Computed values

When gamma-Si3N4 (Fd-3m) (-0.8% biaxial strain in the (110) plane) is calculated with GFN1-xTB (tight binding), the cell volume per atom is 8.9 Å^3/atom. As measured, unstrained Si3N4 (P63/m) has a volume of 10.40 Å³/atom (295 K, diffraction).

We ran SCAN on ordered InP0.5As0.5 (R3m) (remark: doubtful: the gap is so narrow that the bands may be crossed or inverted) and found that its calculated bandgap is 0.12 eV.